Within PET-OMat-S (machine-learned potential), SnIn2Au9 (P-3m1, No. 164) is found to have an elastic constant C11 of 89.73 GPa, an elastic constant C12 of 95.00 GPa, an elastic constant C13 of 97.30 GPa, an elastic constant C33 of 88.74 GPa and an elastic constant C44 of 0.70 GPa.

Within PET-OMAD-S (machine-learned potential), CuLi2 (R3m, No. 160) is found to have an elastic constant C11 of 59.27 GPa, an elastic constant C12 of 43.23 GPa, an elastic constant C13 of 11.94 GPa, an elastic constant C33 of 78.77 GPa and an elastic constant C44 of -1.35 GPa.

Within SevenNet-0 (machine-learned potential), Cd2RuSc (Fm-3m, No. 225) is found to have an elastic constant C11 of 72.02 GPa, an elastic constant C12 of 88.71 GPa and an elastic constant C44 of 29.87 GPa.

Within PET-OMat-S (machine-learned potential), MnPt2Se3 (P-3m1, No. 164) is found to have an elastic constant C11 of 96.73 GPa, an elastic constant C12 of 72.05 GPa, an elastic constant C13 of 58.80 GPa, an elastic constant C33 of 75.45 GPa and an elastic constant C44 of 30.35 GPa.

Within SevenNet-l3i5 (machine-learned potential), TiSnO2 (R-3m, No. 166) is found to have an elastic constant C11 of 201.9 GPa, an elastic constant C12 of 81.07 GPa, an elastic constant C13 of 3.59 GPa, an elastic constant C33 of 36.86 GPa and an elastic constant C44 of -3.80 GPa.

BiLiK2Cl6 (P4/mmm, No. 123) was studied in PET-OMat-S (machine-learned potential), where its elastic constant C11 equals 58.42 GPa, its elastic constant C12 equals 9.23 GPa, its elastic constant C13 equals 8.18 GPa, its elastic constant C33 equals 18.78 GPa and its elastic constant C44 equals -1.67 GPa.

platinum was studied in GFN1-xTB (tight binding), where its elastic constant C11 equals 197.7 GPa, its elastic constant C12 equals 192.5 GPa and its elastic constant C44 equals -33.35 GPa. Experiment gives it a C11 of 347 GPa (fcc), a C12 of 250.7 GPa (single crystal, 300 K) and a C44 of 73.4 GPa (single crystal, 300 K, inelastic X-ray scattering).

Within SevenNet-0 (machine-learned potential), double perovskite AgCs2AsCl6 is found to have an elastic constant C11 of 21.49 GPa, an elastic constant C12 of 22.47 GPa and an elastic constant C44 of 7.93 GPa.

Within PET-OMat-S (machine-learned potential), BaTiPCl (R3m) is found to have an elastic constant C11 of 34.16 GPa, an elastic constant C12 of 23.68 GPa, an elastic constant C13 of 28.89 GPa, an elastic constant C33 of 71.45 GPa and an elastic constant C44 of 10.50 GPa.

Ni7FeCo6 (P4/mmm, No. 123) was studied in PET-OMat-S (machine-learned potential), where its elastic constant C11 equals 142.6 GPa, its elastic constant C12 equals 249.6 GPa, its elastic constant C13 equals 134.5 GPa, its elastic constant C33 equals 316.0 GPa and its elastic constant C44 equals 114.4 GPa.

gold was studied in GGA-PBE (remark: doubtful), where its elastic constant C11 equals 155.6 GPa, its elastic constant C12 equals 133.4 GPa, its Poisson's ratio (Hill average) equals 0.435 and its longitudinal speed of sound in a polycrystal equals 3.018 km/s. When it is measured, the C11 is 190 GPa, the C12 is 157 GPa (fcc, single crystal, 298 K), the Poisson's ratio is 0.42 (hard drawn) and the longitudinal speed of sound is 3.24 km/s (approximate).

TiVCSn (P3m1, No. 156) was studied in PET-OMat-S (machine-learned potential), where its elastic constant C11 equals 125.7 GPa, its elastic constant C12 equals 84.24 GPa, its elastic constant C13 equals 63.85 GPa, its elastic constant C33 equals 224.4 GPa and its elastic constant C44 equals -60.44 GPa.

Within PET-OMAD-S (machine-learned potential), Sn5C3Ge2 (R3m) is found to have an elastic constant C11 of 104.0 GPa, an elastic constant C12 of 49.20 GPa, an elastic constant C13 of 31.87 GPa, an elastic constant C33 of 101.7 GPa and an elastic constant C44 of -16.32 GPa.

Cd2BVO6 (R3, No. 146) was studied in PET-OMat-S (machine-learned potential), where its elastic constant C11 equals 154.7 GPa, its elastic constant C12 equals 97.02 GPa, its elastic constant C13 equals 45.84 GPa, its elastic constant C33 equals 148.7 GPa and its elastic constant C44 equals 1.85 GPa.

ZnMgSe2 (R-3m, No. 166) was studied in GGA-PBE (remark: doubtful: the cell is unstable against strain in DFT), where its elastic constant C11 equals 103.8 GPa, its elastic constant C12 equals 55.63 GPa, its elastic constant C13 equals 36.95 GPa, its elastic constant C33 equals 122.4 GPa and its elastic constant C44 equals 12.76 GPa.

TiRuBi2O6 (R3, No. 146) was studied in MACE-MPA-0 (machine-learned potential), where its elastic constant C11 equals 181.9 GPa, its elastic constant C12 equals 168.9 GPa, its elastic constant C13 equals 86.71 GPa, its elastic constant C33 equals 127.5 GPa and its elastic constant C44 equals 35.35 GPa.

Au3Ga (Pm-3m) was studied in GGA-PBEsol (remark: doubtful), where its elastic constant C11 equals 159.8 GPa, its transverse speed of sound in a polycrystal equals 0.851 km/s and its elastic Debye temperature equals 113.1 K.

GaNi2Ru (Fm-3m, No. 225) was studied in PET-OMat-S (machine-learned potential), where its elastic constant C11 equals 150.1 GPa, its elastic constant C12 equals 219.3 GPa and its elastic constant C44 equals 88.12 GPa.

AuInO (P4/mmm, No. 123) was studied in MACE-MPA-0 (machine-learned potential) (remark: doubtful: the cell is unstable against strain in DFT), where its elastic constant C11 equals 130.2 GPa, its elastic constant C12 equals 114.6 GPa, its elastic constant C13 equals 84.10 GPa, its elastic constant C33 equals 132.2 GPa and its elastic constant C44 equals 1.02 GPa.

GaInAl2O6 (P-6m2, No. 187) was studied in MACE-MPA-0+D3(BJ) (machine-learned potential), where its elastic constant C11 equals 260.3 GPa, its elastic constant C12 equals 264.8 GPa, its elastic constant C13 equals 84.05 GPa, its elastic constant C33 equals 268.7 GPa and its elastic constant C44 equals 78.39 GPa.

Within PET-OMat-S (machine-learned potential), TlSn3N (Pm-3m, No. 221) (remark: doubtful: the cell is unstable against strain in DFT) is found to have an elastic constant C11 of 68.20 GPa, an elastic constant C12 of 49.81 GPa and an elastic constant C44 of -0.69 GPa.

Within PET-MAD-S 1.6 (machine-learned potential), CuAuY2Sb4 (P-4m2, No. 115) is found to have an elastic constant C11 of 116.7 GPa, an elastic constant C12 of 57.39 GPa, an elastic constant C13 of 59.58 GPa, an elastic constant C33 of 78.09 GPa and an elastic constant C44 of -0.13 GPa.

Within PET-OMAD-S (machine-learned potential), Cd2Bi (P63/mmc) is found to have an elastic constant C11 of 51.66 GPa, an elastic constant C12 of 70.63 GPa, an elastic constant C13 of 36.50 GPa, an elastic constant C33 of 101.0 GPa and an elastic constant C44 of -8.84 GPa.

RuSr2GeO6 (I4/m, No. 87) was studied in MACE-MPA-0 (machine-learned potential), where its elastic constant C11 equals 252.5 GPa, its elastic constant C12 equals 86.69 GPa, its elastic constant C13 equals 116.4 GPa, its elastic constant C33 equals 225.1 GPa and its elastic constant C44 equals -57.13 GPa.